Boltzmann equation in r2SCAN+rVV10 predicts that MgBe₂Se₃ (Cc) has a proportion of κL due to wave-like phonon tunnelling at 300 K (Boltzmann equation, r2SCAN) of 1.00 %, an anisotropy factor κ_lat(max)/κ_lat(min) at T = 300 K from the BTE with the r2SCAN meta-GGA of 1.06, a lattice contribution to the thermal conductivity along the least conducting axis at 300 K, calculated by solving the BTE with the r²SCAN functional of 18.97 W/m-K, an average phonon linewidth-to-frequency ratio at 300 K from the Boltzmann transport equation with r2SCAN of 0.60 % and a mean phonon thermal conductivity κph at 300 K calculated using r2SCAN with van der Waals corrections of 19.54 W/m-K. Boltzmann equation in r2SCAN+rVV10 gives MgAl2SnAs4 (I-42m) a proportion of κL due to wave-like phonon tunnelling at 300 K (Boltzmann equation, r2SCAN) of 0.36 %, an anisotropy factor κ_lat(max)/κ_lat(min) at T = 300 K from the BTE with the r2SCAN meta-GGA of 1.13, a lattice contribution to the thermal conductivity along the least conducting axis at 300 K, calculated by solving the BTE with the r²SCAN functional of 18.60 W/m-K, an average phonon linewidth-to-frequency ratio at 300 K from the Boltzmann transport equation with r2SCAN of 0.49 % and a mean phonon thermal conductivity κph at 300 K calculated using r2SCAN with van der Waals corrections of 20.3 W/m-K. Boltzmann equation in r2SCAN gives TiO2 (P21/m) a proportion of κL due to wave-like phonon tunnelling at 300 K (Boltzmann equation, r2SCAN) of 4.97 %, an anisotropy factor κ_lat(max)/κ_lat(min) at T = 300 K from the BTE with the r2SCAN meta-GGA of 1.13, a lattice contribution to the thermal conductivity along the least conducting axis at 300 K, calculated by solving the BTE with the r²SCAN functional of 9.04 W/m-K, an average phonon linewidth-to-frequency ratio at 300 K from the Boltzmann transport equation with r2SCAN of 2.78 % and a r²SCAN-calculated mean κph at 300 K of 9.64 W/m-K. In the lab, TiO2 (rutile, P42/mnm) shows a thermal conductivity of 8.4 W/(m K) (300 K). Boltzmann equation in r2SCAN predicts that CdZn₄S₅ (P3m1) has a proportion of κL due to wave-like phonon tunnelling at 300 K (Boltzmann equation, r2SCAN) of 1.64 %, a lattice thermal conductivity anisotropy κ_max/κ_min at 300 K (r2SCAN) of 1.79, a κ_lat along the lowest-conductivity axis (T = 300 K, r²SCAN) of 7.30 W/m-K, a r2SCAN average phonon linewidth-to-frequency ratio at 300 K of 1.8 % and a Tr(κL)/3 at 300 K from DFT (r2SCAN) and the Boltzmann transport equation of 11.16 W/m-K. Boltzmann equation in r2SCAN predicts that Mg₂ZnO₃ (P-3m1) has a proportion of κL due to wave-like phonon tunnelling at 300 K (Boltzmann equation, r2SCAN) of 3.96 %, an anisotropy factor κ_lat(max)/κ_lat(min) at T = 300 K from the BTE with the r2SCAN meta-GGA of 1.59, a lattice contribution to the thermal conductivity along the least conducting axis at 300 K, calculated by solving the BTE with the r²SCAN functional of 9.01 W/m-K, a r2SCAN average phonon linewidth-to-frequency ratio at 300 K of 1.9 % and a r²SCAN-calculated mean κph at 300 K of 12.54 W/m-K. Boltzmann equation in r2SCAN+rVV10 gives CuZn₃InS₅ (P1) a proportion of κL due to wave-like phonon tunnelling at 300 K (Boltzmann equation, r2SCAN) of 1.56 %, an anisotropy factor κ_lat(max)/κ_lat(min) at T = 300 K from the BTE with the r2SCAN meta-GGA of 1.15, a lattice contribution to the thermal conductivity along the least conducting axis at 300 K, calculated by solving the BTE with the r²SCAN functional of 11.73 W/m-K, a mean relative phonon linewidth at 300 K (dispersion-corrected r2SCAN) of 1.5 % and a Tr(κL)/3 at 300 K from DFT (r2SCAN) and the Boltzmann transport equation of 12.53 W/m-K. Boltzmann equation in r2SCAN gives CuZn₂AlTe₄ (I-42m) a proportion of κL due to wave-like phonon tunnelling at 300 K (Boltzmann equation, r2SCAN) of 1.00 %, an anisotropy factor κ_lat(max)/κ_lat(min) at T = 300 K from the BTE with the r2SCAN meta-GGA of 1.01, a lattice contribution to the thermal conductivity along the least conducting axis at 300 K, calculated by solving the BTE with the r²SCAN functional of 11.22 W/m-K, a r2SCAN average phonon linewidth-to-frequency ratio at 300 K of 1.0 % and a r²SCAN-calculated mean κph at 300 K of 11.26 W/m-K. Boltzmann equation in r2SCAN predicts that Cd6GeO8 (Fm-3m) has a proportion of κL due to wave-like phonon tunnelling at 300 K (Boltzmann equation, r2SCAN) of 7.89 %, an anisotropy factor κ_lat(max)/κ_lat(min) at T = 300 K from the BTE with the r2SCAN meta-GGA of 1.00, a lattice contribution to the thermal conductivity along the least conducting axis at 300 K, calculated by solving the BTE with the r²SCAN functional of 5.01 W/m-K, a r2SCAN average phonon linewidth-to-frequency ratio at 300 K of 3.7 % and a r²SCAN-calculated mean κph at 300 K of 5.01 W/m-K. Boltzmann equation in r2SCAN predicts that RaSi₆N₈ (Imm2) has a proportion of κL due to wave-like phonon tunnelling at 300 K (Boltzmann equation, r2SCAN) of 1.16 %, an average phonon linewidth-to-frequency ratio at 300 K from the Boltzmann transport equation with r2SCAN of 0.42 % and a r²SCAN-calculated mean κph at 300 K of 26.3 W/m-K. Boltzmann equation in r2SCAN gives double perovskite Sr₂YNbO₆ a proportion of κL due to wave-like phonon tunnelling at 300 K (Boltzmann equation, r2SCAN) of 18.00 %, an anisotropy factor κ_lat(max)/κ_lat(min) at T = 300 K from the BTE with the r2SCAN meta-GGA of 1.11, a lattice contribution to the thermal conductivity along the least conducting axis at 300 K, calculated by solving the BTE with the r²SCAN functional of 2.72 W/m-K, an average phonon linewidth-to-frequency ratio at 300 K from the Boltzmann transport equation with r2SCAN of 3.40 % and a r²SCAN-calculated mean κph at 300 K of 2.84 W/m-K. Boltzmann equation in r2SCAN+rVV10 predicts that InGeTe₃ (P-31m) has a proportion of κL due to wave-like phonon tunnelling at 300 K (Boltzmann equation, r2SCAN) of 5.89 %, an anisotropy factor κ_lat(max)/κ_lat(min) at T = 300 K from the BTE with the r2SCAN meta-GGA of 2.96, a lattice contribution to the thermal conductivity along the least conducting axis at 300 K, calculated by solving the BTE with the r²SCAN functional of 0.76 W/m-K, an average phonon linewidth-to-frequency ratio at 300 K from the Boltzmann transport equation with r2SCAN of 2.74 % and a mean phonon thermal conductivity κph at 300 K calculated using r2SCAN with van der Waals corrections of 1.75 W/m-K. As measured, InGeTe3 (R-3) has a thermal conductivity of 0.75 W/(m K) (polycrystal, 95% dense, 295 K, laser flash). Boltzmann equation in r2SCAN+rVV10 gives CdZn4Se5 (I-4m2) a proportion of κL due to wave-like phonon tunnelling at 300 K (Boltzmann equation, r2SCAN) of 2.00 %, an anisotropy factor κ_lat(max)/κ_lat(min) at T = 300 K from the BTE with the r2SCAN meta-GGA of 1.62, a lattice contribution to the thermal conductivity along the least conducting axis at 300 K, calculated by solving the BTE with the r²SCAN functional of 5.03 W/m-K, an average phonon linewidth-to-frequency ratio at 300 K from the Boltzmann transport equation with r2SCAN of 1.50 % and a mean phonon thermal conductivity κph at 300 K calculated using r2SCAN with van der Waals corrections of 7.1 W/m-K.